Calculated properties

Compound  Space group  Case  Method  Remark  Result  lab value
TiWMoAl5  P4/mmm  -  PBEsol  without LO-TO splitting  highest zone-center phonon 351 cm⁻¹  -
CuAu-ordered GaAlN2  P-4m2  +0.5% biaxial strain in the (001) plane  PBEsol  -  elastic Debye temperature 722.0 K  -
B$_2$NAs  P$\bar{4}$m2  +1.5% uniaxial strain along [110]  revPBE  -  volume 9.8 Å³ per atom  -
CrB-type tantalum monoboride  -  -  BLYP  -  density of states within about 0.2 eV of the Fermi level 0.225 states/eV per atom; mean Fermi velocity 6.121 10⁵ m/s  -
face-centered cubic strontium  -  -  PBEsol  -  volume 51.8 Å³ per atom  volume = 56.32 Å³/atom (diffraction)
Ga$_2$AlP$_3$  P3m1  -  PBE  doubtful  electron effective mass 0.40 electron masses  -
LaAuGe  P6$_3$mc  -  PET-OMAD-S (machine-learned potential)  -  formation energy -0.93 eV per atom  -
NaCl-type lanthanum antimonide  -  -  PBEsol  -  density of states within about 0.2 eV of the Fermi level 0.150 states/eV per atom; mean Fermi velocity 5.075 10⁵ m/s; shear modulus (Hill average) 31.05 GPa; Young's modulus (Hill average) 78.92 GPa; elastic constant C11 144.0 GPa; elastic constant C12 14.07 GPa  -
orthorhombic calcium chloride  Pnnm  -  PBEsol  -  elastic Debye temperature 258.2 K  -
antifluorite rubidium sulfide  Fm$\bar{3}$m  +1.6% biaxial strain in the (001) plane  PBEsol  -  volume 38.0 Å³ per atom  unstrained Rb2S (Fm-3m): volume = 37.31 Å³/atom (diffraction)
B$_2$NP  P3m1  +0.75% biaxial strain in the (0001) plane  PBEsol  doubtful: the gap is so narrow that the bands may be inverted  hole mass (harmonic mean over directions) 0.320 m_e  -
Sc$_2$GaN$_3$  I4/mmm  -  PET-OMAD-S (machine-learned potential)  without LO-TO splitting  highest zone-center phonon 666 cm⁻¹  -
A-type lanthanum oxide  -  -  PBEsol  -  bulk modulus 124 GPa  bulk modulus = 113 GPa (powder, high-pressure equation of state)
YAlN$_2$  P3m1  +1.5% biaxial strain in the (0001) plane  PBEsol+SOC  -  theoretical smallest direct gap 2.091 eV  -
cubic strontium fluoride  -  -  r²SCAN  -  theoretical smallest direct gap 7.763 eV  -
B11 TiAg  -  -  PBEsol  -  density of states within about 0.2 eV of the Fermi level 0.464 states/eV per atom; mean Fermi velocity 3.941 10⁵ m/s; shear modulus (Hill average) 44.87 GPa; Young's modulus (Hill average) 120.0 GPa; elastic constant C11 192.8 GPa; elastic constant C12 69.95 GPa  -
CsBiSe$_2$  R$\bar{3}$m  on the lattice of TlBiSe2  PBEsol  -  mean distance to the nearest neighbour 2.980 Å; mean distance from the Cs site to its 6 nearest neighbours 3.275 Å  -
chalcopyrite lithium gallium telluride  I$\bar{4}$2d  -  PBEsol  without LO-TO splitting  highest zone-center phonon 321 cm⁻¹  highest zone-centre phonon = 340 cm⁻¹ (Raman and infrared spectra)
spinel zinc aluminum selenide  -  -  PBEsol  -  theoretical band gap 1.49 eV  ZnAl2Se4 (phase not stated): band gap = 3.68 eV (single crystal, 10 K, direct, A exciton series limit, E||c, excitonic reflection spectra)
fluorite-type scandium dihydride  Fm$\bar{3}$m  -  PBEsol  -  volume 8.8 Å³ per atom  volume = 9.12 Å³/atom (diffraction)
B32 lithium aluminide  -  +3% uniaxial strain along [111]  PBEsol  -  resistivity from phonons at 300 K (in the basal plane) 31.96 μΩ cm; resistivity from phonons at 300 K (along c) 25.15 μΩ cm; electron-phonon coupling constant λ 0.277; electrons' mean free path at 300 K 14.16 nm  unstrained LiAl (Fd-3m): resistivity = 27 μΩ cm (295 K); unstrained LiAl (NaTl type, Fd-3m): resistivity = 10 μΩ cm (approximate value)
GaAl$_2$PN$_4$  I$\bar{4}$2m  on the lattice of GaAl2BN4  PBE  -  density of states within about 0.2 eV of the Fermi level 0.294 states/eV per atom  -
TaW2  I4/mmm  -  LDA  -  density of states within about 0.2 eV of the Fermi level 0.378 states/eV per atom; mean Fermi velocity 8.550 10⁵ m/s; shear modulus (Hill average) 134.6 GPa; Young's modulus (Hill average) 350.7 GPa; elastic constant C11 504.0 GPa; elastic constant C12 194.3 GPa  -
Cu$_2$O (cuprous oxide)  Pn$\bar{3}$m  -  LDA (VWN)  -  hole mass (harmonic mean over directions) 0.349 m_e  hole mass = 0.56 m_e